DFT results

| Compound | Space group | Case | Method | Remark | Maximum zone-center phonon frequency (no LO-TO splitting) [cm-1] | experimental value |
|---|---|---|---|---|---|---|
| tetragonal S₂TeZn₃ | I-4m2 | - | Stillinger-Weber (force field) | without LO-TO splitting | 442 | - |
| trigonal AlAsGaSb | P3m1 | +1.2% strain applied along the [1-100] axis | PET-MAD-S 1.6 (machine-learned potential) | without LO-TO splitting | 354 | - |
| tetragonal AgGaY₂ | P4/mmm | under 1.5 GPa pressure | GGA-PBEsol | without LO-TO splitting | 163 | - |
| cubic Au₂Na | Fd-3m | -1.5% (001) biaxial strain, out-of-plane dimension fixed | PET-MAD-S 1.6 (machine-learned potential) | without LO-TO splitting | 214 | - |
| rutile O₂Sn | - | -0.75% strain applied along the [001] axis | rigid-ion Morse (force field) | without LO-TO splitting | 859 | unstrained O2Sn (rutile (cassiterite), P42/mnm): highest zone-centre phonon = 773 cm⁻¹ (Raman) |
| hcp Ag | P63/mmc | +1.2% biaxial strain in the (10-10) plane | SCC-DFTB (tight binding) | without LO-TO splitting | 106 | - |
| monoclinic Ge₂Ni₅Si₃ | C2/m | - | MACE-MPA-0 (machine-learned potential) | without LO-TO splitting | 378 | - |
| tetragonal Ge₃Si | P-4m2 | -1% strain applied along the [001] axis | PET-OMat-S (machine-learned potential) | without LO-TO splitting | 385 | - |
| trigonal HgSe₂Zn | P3m1 | - | GGA-PBE | without LO-TO splitting | 207 | - |
| tetragonal GeO₈SiZn₄ | I-4 | - | rigid-ion Morse (force field) | without LO-TO splitting | 897 | - |
| orthorhombic O₆Pb₂TiZr | Amm2 | - | SevenNet-0 (machine-learned potential) | without LO-TO splitting | 779 | - |
| half-Heusler NiSiTi | - | -1.2% isotropic strain within the (110) plane | GGA-PBE | without LO-TO splitting | 346 | - |